crystal  symmetry  functional  result  measured
MoF5  C2/m, no. 12  optB86b-vdW  heat of formation -2.55 eV atom⁻¹  formation enthalpy = -1387.4 kJ/mol (monoclinic, 298 K)
β-AuTi3  -  DFT-HSE06  cell length a 5.086 angstrom  a = 5.095 Å (A15)
Ag7AsS6  P213  DFT-r2SCAN  heat of formation -0.15 eV atom⁻¹  formation enthalpy = -201 kJ/mol (by electromotive force measurements)
chalcopyrite AlCuS2  I-42d, no. 122  DFT-HSE06  isotropic modulus of rigidity 36.2 GPa; aggregate Young's modulus 94.6 GPa; aggregate Poisson's ratio 0.305; C11 109 GPa; C12 63.1 GPa; C13 67.4 GPa  -